Computed values

monoclinic KZn4(BO3)3 (space group P2/c, #13) by vdW-DF2 => energy of formation -2.2 eV per atom
InSb<sub>2</sub>Se<sub>4</sub>Br (space group #12) by optB86b-vdW => energy of formation -0.4 eV per atom
clinopyroxene FeCaSi<sub>2</sub>O<sub>6</sub> by r2SCAN+U => energy of formation -2.9 eV per atom [measured: formation enthalpy -2839.9 kJ/mol (hedenbergite, 298 K)]
L21 SnTiRu<sub>2</sub> by OFR2 => energy of formation -0.6 eV per atom
Ga<sub>3</sub>Sc<sub>5</sub> (space group #193) by HSE06+D3 => energy of formation -0.6 eV per atom [measured: formation enthalpy -475 kJ/mol, or -0.616 eV per atom (give or take 0.021, by high-temperature direct synthesis calorimetry)]
Eu9MgB20O41S2 (space group P63/m) by PBE => energy of formation -2.6 eV per atom
ZnDyCsTe<sub>3</sub> (space group #63) by r2SCAN+D4 => energy of formation -1.3 eV per atom
HfAu3 (space group Pmmn) by HSE06, corrected for spin-orbit coupling => energy of formation -0.5 eV per atom
wurtzite GaN (space group #186) by HSE06 => energy of formation -0.5 eV per atom [measured: formation enthalpy -37.7 kcal/mol (standard heat of formation extracted from N2 equilibrium pressure curve, equilibrium N2 pressure)]
CdI2-type HfTe<sub>2</sub> by HSEsol => energy of formation -1.0 eV per atom
rock salt NaH, with r2SCAN cell and atomic positions by RPA => energy of formation -0.3 eV per atom [measured: formation enthalpy -56 kJ/mol (298 K, calorimetry)]
Pd2In3 (space group P-3m1) by PBE => energy of formation -0.5 eV per atom [measured: formation enthalpy -285 kJ/mol (300 K, high-temperature direct drop calorimetry)]
Ti2Ag (space group I4/mmm) by HSE06+D3 => energy of formation 0.0 eV per atom [measured: formation enthalpy -6.901 kJ/mol (powder, direct synthesis calorimetry)]
YCd<sub>4</sub>O<sub>10</sub>B<sub>3</sub> (space group #8) by PBE0 => energy of formation -2.1 eV per atom
ThOSe (space group #129) by PBE => energy of formation -2.9 eV per atom
D023 ZrAl3 (space group I4/mmm) by RPBE => energy of formation -0.5 eV per atom [measured: formation enthalpy -196 kJ/mol (Knudsen effusion)]
gamma′-Fe<sub>4</sub>N (space group #221) by PBE => energy of formation 0.0 eV per atom [measured: formation enthalpy -2.5 kcal/mol (298 K)]
rhombohedral KIO3 (space group R3m) by HSE06 => energy of formation -0.8 eV per atom [measured: KIO3 (monoclinic): formation enthalpy -121.5 kcal/mol, or -1.054 eV/atom (298 K)]
LaNi (space group Cmcm) by PBEsol => energy of formation -0.3 eV per atom [measured: formation enthalpy -0.257 eV/atom (CrB type)]
monoclinic CuF<sub>2</sub> by HSE06 => energy of formation -1.9 eV per atom [measured: formation enthalpy -542.7 kJ/mol (298 K)]
MoBr3 (space group Pmmn) by vdW-DF3-opt2 => energy of formation -0.5 eV per atom [measured: MoBr3 (phase not stated): formation enthalpy -284 kJ/mol (298 K)]
bertrandite (Be<sub>4</sub>Si<sub>2</sub>O<sub>9</sub>H<sub>2</sub>) by PBE0 => energy of formation -2.6 eV per atom
InTi<sub>2</sub>C MAX phase by vdW-DF3-opt2 => energy of formation -0.7 eV per atom
Cs<sub>3</sub>Sb<sub>2</sub>I<sub>9</sub> (space group #164) by r2SCAN, corrected for spin-orbit coupling => energy of formation -1.0 eV per atom